DFT results

According to HSE12, an YLaO₃(101̄1) slab (space group P6/mmm) (4.0 Å thin film) has a calculated band gap of 4.11 eV.
At the WC level, a Zn₂MgSrF₈(100) slab (space group Cmmm) (10.1 Å thin film) shows a calculated band gap of 3.79 eV.
According to HISS, a Bi₂AuSb(101̄0) slab (space group R3̄m) (6.2 Å thin film) has a calculated band gap of 0.00 eV.
According to HSE06, a BiPO₄(100) slab (space group Cmcm) (3.5 Å thin film) has a calculated band gap of 4.67 eV. In the lab, BiPO4 (P21/c) shows an optical gap of 3.8 eV (from a Tauc plot for an indirect gap, at an unstated temperature, by diffuse reflectance, on a powder).
At the HISS level, an Al₃Pd₂IrY₃(101̄0) slab (space group P6̄2m) (18.1 Å thin film) shows a calculated band gap of 0.00 eV.
According to HSE06+D3(BJ), Sn2S2SeTe (space group Pm) has a calculated band gap of 0.47 eV.
According to HSE06, a RhAuO₂(101̄0) slab (space group P6₃/mmc) (5.3 Å thin film) has a calculated band gap of 0.98 eV.
According to HSE06, Ru₄MoHf₅ (space group P4/mmm) has a calculated band gap of 0.00 eV.
At the LAK level, Ag₅Mg₅SrBa (space group Pmmm) shows a calculated band gap of 0.00 eV.
According to r2SCAN, Au₂Ta₃ (space group I4/mmm) has a calculated band gap of 0.00 eV.
According to r2SCAN+SOC, a Pd₂Ca₂Sr(100) slab (space group P4/mbm) (11.8 Å thin film) has a calculated band gap of 0.00 eV.
According to HSE06, ordered In₀.₃₇₅Ga₀.₃₇₅Al₀.₂₅P₀.₂₅As₀.₇₅ (space group C2) has a calculated band gap of 1.44 eV.
At the HSE06 level, the (100) surface of CsNa2TaS4 (space group I-42m) (14.4 Å film) shows a calculated band gap of 3.34 eV.
According to HISS, a freestanding sheet of SbAsO₃ (space group P2₁/c) (number of layers: 1) has a calculated band gap of 5.70 eV.
At the HSE06 level, NiMn₂RhSe₈ (space group C2/m) (remark: not the ground state) shows a calculated band gap of 0.00 eV.
At the HISS level, an ordered Sn₀.₂₅Si₀.₂₅Ge₀.₅(010) slab (space group Pmc2₁) (d_slab = 7.1 Å, hydrogen termination) shows a calculated band gap of 1.45 eV.
At the HSE06 level, In₂TaTi₃ (space group P4/mmm) shows a calculated band gap of 0.00 eV.
According to r2SCANh, CuSrO₄ (space group P1̄) has a calculated band gap of 2.01 eV.
At the HSE06 level, Ta₄SiSe₈ (space group F4̄3m) shows a calculated band gap of 0.00 eV.
According to optB88-vdW, La₂AsSe (space group P4/mmm) has a calculated band gap of 0.00 eV.
At the MS-B86bl level, the (100) surface of Sc2Ru3In (space group Cmmm) (4.4 Å film) shows a calculated band gap of 0.00 eV.
According to HISS, the (001) surface of CaGa2Al (space group Pnma) (5.6 Å film) has a calculated band gap of 0.00 eV.
At the r2SCAN level, ordered ZnS₀.₂₅Te₀.₇₅ (space group Cm) shows a calculated band gap of 0.94 eV.
At the PBEsol level, a NiCoMo(112̄0) slab (space group P3m1) (6.5 Å thin film) shows a calculated band gap of 0.00 eV.